DFT results

We ran r2SCAN on HfZrCo2Zn (space group Imm2) and found that its ΔH_f is -0.27 eV per atom. We ran PET-OMAD-S (machine-learned potential) on CsNaCdS2 (space group I-4m2) and found that its ΔH_f is -0.97 eV per atom. When RbMgAuS2 (space group Cmme) is calculated with r2SCAN, the lowest optical phonon frequency at Γ (imaginary shown as negative) is 21.45 cm⁻¹. When Mo3TeS8 (space group R-3m) is calculated with rev-vdW-DF2 (remark: doubtful: it includes the strain energy of another functional's geometry), the excess enthalpy over a mechanical mixture of R-3m TeS2 and R-3m MoS2 is 178.3 meV per atom. We ran LDA on Rb2AlF6 (space group P-3m1) and found that its density of states N(E) averaged over approximately E_F ± 0.2 eV is 1.601 states/eV per atom. We ran PBEsol on NiAuAg2 (space group R3m) and found that its ΔH_f is 0.12 eV per atom. We ran HSE06 on BaSrSn2Se6 (space group Amm2) and found that its calculated band gap is 0.00 eV. We ran PBEsol+SOC on VCo3Al2 (space group P4/mmm) (uniaxial ε_[001] = +2.4%, ε_⊥ = 0) and found that its total magnetic moment per atom is 0.36 Bohr magnetons per atom. We ran r2SCAN on K2HgPbO4 (space group P2/m) and found that its directionally averaged hole effective mass (harmonic mean) is 1.387 m_0. We ran r2SCAN on V2Cu3 (space group I4/mmm) (lattice fixed to that of V2Co3) and found that its density of states N(E) averaged over approximately E_F ± 0.2 eV is 0.859 states/eV per atom. We ran r2SCAN on indium metal (space group I4/mmm) ([110] axis strained uniaxially by +1.6%) and found that its calculated band gap is 0.00 eV. Measurements on unstrained In (I4/mmm) find a band gap of 0 eV (a metal, no gap). We ran MS0 on ordered KBr0.25Cl0.75 (space group Imm2) and found that its ΔH_f is -2.03 eV per atom. We ran GW (G₀W₀@HSE06) on Sr2CaO3 (space group P-3m1) (+1% equibiaxial strain in (0001), other strain components zero) and found that its calculated band gap is 5.71 eV. We ran PBEsol on magnesium germanium diarsenide (space group I-42d) (at a pressure of 4.5 GPa) and found that its lowest optical phonon frequency at Γ (imaginary shown as negative) is 46.82 cm⁻¹. We ran r2SCAN on Cu2InAlTeSe3 (space group P1) and found that its ΔH_f is -0.57 eV per atom. When Ir2Hg5 (space group C2/m) (lattice fixed to that of Ir2Ag5) is calculated with PBEsol (remark: without LO-TO splitting), the ω_max(Γ) is 168 cm⁻¹. When BaInP (space group P3m1) is calculated with PET-OMAD-S (machine-learned potential), the K_0 is 35 GPa. When ordered Mg0.75Cd0.25S (space group P-43m) is calculated with PBEsol, the volume per atom is 23.1 Å3/atom. When CsLaTe2 (space group R3m) (-1.2% uniaxial strain along [11-20]) is calculated with HSE06, the calculated band gap is 2.29 eV. When Ge5C (space group P-6m2) is calculated with HISS, the volume per atom is 18.7 Å3/atom. We ran r2SCAN on CdHgMn2Te4 (space group P3m1) (on the lattice of CdHgZn2Te4) (remark: without LO-TO splitting) and found that its ω_max(Γ) is 206 cm⁻¹. When ZrMo2SiC4 (space group P3m1) (under biaxial strain of +1% in the (10-10) plane) is calculated with PET-OMat-S (machine-learned potential), the E_strained − E_unstrained is 2.058 meV per atom and the direction-averaged in-plane stress σ_ip (positive for tension) is 2.564 GPa. We ran HSE06 on barium aluminum niobate (space group Fm-3m) (at a pressure of 3 GPa) and found that its calculated minimum direct energy gap is 4.497 eV. When Ti2WNi (space group Fm-3m) (+1% uniaxial strain along [001]) is calculated with r2SCAN, the density ρ is 9.637 g/cm^3, the mean NN distance is 2.665 angstrom, the minimum distance from Ti to its nearest neighbors is 2.665 angstrom, the maximum distance from Ti to its first-shell neighbors is 2.665 angstrom and the mean transverse normal strain is -0.288 %. When Au2Ca2BiSb (space group P-4m2) is calculated with PBEsol, the density of states N(E) averaged over approximately E_F ± 0.4 eV is 0.116 states/eV per atom, the Γ-point frequency of the computational cell's topmost phonon branch is 201.5 cm⁻¹ and the excess enthalpy over a mechanical mixture of F-43m AuCaBi and F-43m AuCaSb is 2.469 meV per atom. When LuRhPt (space group Imma) is calculated with PBEsol, the polycrystalline P-wave velocity is 4.394 km/s, the isotropic aggregate V_S is 2.274 km/s and the Debye temperature Θ_D from the average sound velocity is 293.4 K. We ran EAM (force field) on MoNiAl (space group P-6m2) and found that its G_VRH is 25.82 GPa, its VRH Young's modulus is 71.20 GPa, its elastic modulus C11 is 125.4 GPa, its elastic modulus C12 is 84.37 GPa, its elastic modulus C13 is 62.33 GPa and its elastic modulus C33 is 226.5 GPa. We ran optB88-vdW on CdI2-type SiS2 (space group P-3m1) (+0.5% uniaxial strain along [11-20]) (remark: without LO-TO splitting) and found that its ω_max(Γ) is 548 cm⁻¹. As measured, unstrained SiS2 (bulk chain structure of edge-sharing tetrahedra, Ibam) has a highest zone-centre phonon of 630 cm⁻¹ (Raman). We ran MACE-MPA-0 (machine-learned potential) on HfRuCoZn (space group F-43m) and found that its K_0 is 179 GPa. We ran LDA on Li3Ru (space group P63/mmc) and found that its density of states N(E) averaged over approximately E_F ± 0.2 eV is 0.917 states/eV per atom and its max. atomic spin moment m_s is 0.000 μ_B. When indium(II) telluride (space group R-3m) (under biaxial strain of -0.8% in the (0001) plane) is calculated with PBE0, the calculated band gap is 1.58 eV. As measured, unstrained InTe (I4/mcm) has a band gap of 0.22 eV (polycrystal, optical absorption). We ran r2SCAN50 on LiScRhAs (space group F-43m) (lattice fixed to that of LiScRhSb) and found that its calculated minimum direct energy gap is 2.038 eV.